Computed values

Crystal & Symmetry & System & measured & Method & Remark & Result \\
\hline
Cd1 Ga2 O6 Sn1 & P$\bar{3}$m1, No. 164 & neutral $\mathrm{Sn_{Ga}}$ center, cell size N$_{atoms}$ = 30 & - & DFT (PBE) & - & theoretical HOMO-LUMO gap 0.000 eV \\
Al4 Co1 La1 (0 0 1) & Pmma, No. 51 & t$_{film}$ = 20.8 Å & - & DFT-LDA & - & DOS within ~0.2 eV of E$_F$ 0.342 states/eV per atom \\
Sc$_2$S$_3$ (scandium(III) sulfide) & C2/m, No. 12 & - & Sc2S3 (Fddd): formation enthalpy = -1171.5 kJ/mol, or -2.4284 eV/atom (298 K) & DFT (PBEsol) & - & ΔH$_f$ -1.97 eV per atom \\
O4 Ti1 V1 (1 0 0) & I$\bar{4}$m2, No. 119 & t$_{film}$ = 7.5 Å & - & DFT (PBEsol) & doubtful: it includes the strain energy of another functional's geometry & specific surface energy 0.64 J/m^2 \\
B2 ScAl & Pm-3m & Ni substituting for Sc, 1 in 16 & - & DFT (PBEsol) & - & DOS within ~0.4 eV of E$_F$ 0.512 states/eV per atom \\
Ba2 Nb1 S6 Ti1 (10$\bar{1}$0) & P$\bar{3}$m1, No. 164 & t$_{film}$ = 11.5 Å & - & DFT-LDA & - & nearest-neighbor distance averaged over all atoms 2.538 Å; extent of the slab's atomic coordinates along the surface normal 9.794 Å; separation of the closest pair of atoms 2.357 Å \\
Ag1 Al1 & R$\bar{3}$m, No. 166 & - & volume = 17.18 Å³/atom (diffraction) & PET-MAD-S 1.6 (machine-learned potential) & - & V/N 16.6 A^3/atom \\
N1 Ta1 Ti1 (1 0 0) & Cmmm, No. 65 & t$_{film}$ = 7.0 Å & - & DFT (PBE) & - & work function Φ 3.53 eV \\
ordered BiSb$_{0.25}$As$_{0.75}$ & R3m, No. 160 & - & - & r2SCAN+rVV10 & - & DOS within ~0.4 eV of E$_F$ 0.111 states/eV per atom \\
Ni (nickel) & - & $\mathrm{Zn_{Ni}}$ center, x_Zn = 6.25% & - & DFT-LDA & - & DOS within ~0.4 eV of E$_F$ 1.507 states/eV per atom; spin polarization P close to the Fermi level -49.78 %; net magnetic moment of the simulation cell (spin only) 7.416 μ_B; largest local spin magnetic moment μ$_{spin}$ 0.497 μ_B \\
Al1 B1 P2 & P$\bar{4}$m2, No. 115 & - & - & HSE06 hybrid DFT & - & theoretical E$_{gap}$ 1.35 eV \\
cubic antiperovskite lithium oxychloride & - & $\mathrm{F_{O}}$ center, 1-in-8 replacement & - & DFT (PBEsol) & doubtful & net magnetic moment of the simulation cell (spin only) 0.258 μ_B; largest local spin magnetic moment μ$_{spin}$ 0.002 μ_B \\
ordered Zr$_{0.5}$Ti$_{0.5}$Se$_2$ & P2/m, No. 10 & 2D sheet, 1 ML & - & PBE+D3(BJ) & - & nearest-neighbor distance averaged over all atoms 2.592 Å; thickness between the outermost atoms 3.217 Å; cell parameter a 3.623 Å; b-axis length 6.273 Å \\
Au4 Pb2 Zr3 & P$\bar{6}$2m, No. 189 & - & - & DFT (PBE) & doubtful: it includes the strain energy of another functional's geometry & ΔH$_f$ -0.23 eV per atom \\
Cu2 La1 Sn2 & P4/nmm, No. 129 & - & - & PBE+D3(BJ) & doubtful & DOS within ~0.2 eV of E$_F$ 0.318 states/eV per atom \\
C3 V2 W1 & P$\bar{6}$2c, No. 190 & - & - & DFT (PBEsol) & - & ΔH$_f$ -0.15 eV per atom \\